Task: estimate the DFT (PBEsol) result for monoclinic CaLaAlGaSi2 in C2/m.
Answer: K_0 68 GPa

Q: What does DFT (PBEsol) give for monoclinic AuGeTe4 in C2/m?
A: The K_0 is 68 GPa.

Task: estimate the PET-OMAD-S (machine-learned potential) result for tetragonal LaVO4.
Answer: K_0 60 GPa
In the lab, LaVO4 (I41/amd) shows a bulk modulus of 93 GPa (nanostructure, high-pressure XRD).

Task: estimate the PET-OMAD-S (machine-learned potential) result for hexagonal PtPd in P-6m2.
Answer: K_0 236 GPa

Q: What does DFT (PBEsol) give for tetragonal Cu2CdGeS4 in I-42m?
A: The K_0 is 80 GPa.

Task: estimate the DFT (PBEsol) result for orthorhombic RuRh3Al4 in Pmmm.
Answer: K_0 216 GPa

Q: What does HSE06 hybrid DFT give for tetragonal Lu2SbO2 in I4/mmm?
A: The K_0 is 83 GPa.

Q: What does DFT (PBEsol) give for tetragonal CaTiCu2Ge in I-4m2?
A: The K_0 is 92 GPa.